First-principles data

| Compound | Space group | Method | Remark | Lattice constant a [Å] | Lattice constant b [Å] | Lattice constant c [Å] | measured |
|---|---|---|---|---|---|---|---|
| TiOBr | Pmmn | PBE | it relaxed far from the starting structure | 3.394 | 4.101 | 9.122 | a = 3.487, b = 3.787, c = 8.529 Å (diffraction, on the paper's own axes) |